First-principles data

Within DFT-PBEsol, FePt5 (C2/m) is found to have a net spin moment of 0.75 μB per atom.

Within r2SCAN+D4, RbAgHgSe2 (C2/m) (remark: doubtful: it includes the strain energy of another functional's geometry) is found to have a formation energy of -0.58 eV per atom.

The (100) face of ordered Ga0.5Al0.5Sb (No. 31) (4.3 Å slab) was studied in LAK (remark: doubtful: it includes the strain energy of another functional's geometry), where its surface formation energy equals 0.47 J m⁻².

Neutral Cu on the Pt site (Cu_Pt) in Cu5NiPt2 (No. 47) (32-atom supercell) was studied in hybrid DFT (HSE06), where its DOS within ~0.4 eV of EF equals 0.377 states/eV per atom.

Cd incorporated on the Au sublattice (Cd_Au) in AuCu I (1 in every 16 substituted) was studied in DFT (r2SCAN), where its DOS within ~0.4 eV of EF equals 0.272 states/eV per atom.

The (010) surface of ErPt (Pnma) (4.4 Å film) was studied in DFT-PBEsol, where its E_vac − EF equals 3.42 eV.

Experimentally, Sr3V2O8 (R-3m) has a band gap of 3.45 eV (powder, 295 K, UV-visible diffuse reflectance). Sr3V2O8 (strontium orthovanadate) (No. 166) was studied in optPBE-vdW, where its theoretical largest eigenvalue gap in the neighborhood of the Fermi level equals 3.696 eV and its theoretical electronic gap between occupied and empty levels equals 3.696 eV.

Within r2SCAN+rVV10, MnCo2Ga4 (P4/mmm) (remark: doubtful: the run may have ended in a false, metastable or unconverged electronic or spin state) is found to have a DOS spin polarization near EF of 1.48 %.

The (001) face of CdF4Rb2 (No. 139) (6.9 Å slab) was studied in DFT (r2SCAN), where its theoretical lowest direct band-gap energy E_dir equals 5.568 eV.

The (10-10) face of GaHf6P2 (No. 189) (18.5 Å slab) was studied in SevenNet-0 (machine-learned potential), where its surface formation energy equals 1.57 J m⁻².

Within DFT (r2SCAN), a neutral Mg interstitial in Mg14InBi (P4/mmm) (32-atom cell) is found to have a maximum change in position of a host atom of 1.447 Å.

Zn2GaPN4 (I-4) was studied in DFT (LDA) (remark: doubtful: it includes the strain energy of another functional's geometry), where its formation energy equals -0.78 eV per atom.

Within vdW-DF3-opt1, a neutral Sn-on-Ti antisite in Zr3TiC2Sn2 (P3m1) (32-atom cell) is found to have a DOS within ~0.4 eV of EF of 0.429 states/eV per atom.

The (001) surface of ZrTa5Mo6 (Immm) (6.8 Å film) was studied in hybrid DFT (HSE06), where its theoretical bandgap equals 0.00 eV.

Within PBEsol+DMFT, the (001) face of Al4FeGe2Sc2 (No. 139) (9.4 Å slab) is found to have a largest long-lived d-shell local moment in the paramagnetic state of 0.064 Bohr magnetons and a largest instantaneous d-shell magnetic moment of 1.600 Bohr magnetons.

The (010) face of Al2As3Ga (No. 31) (12.1 Å slab) was studied in DFT-PBEsol, where its ionization potential equals 5.14 eV.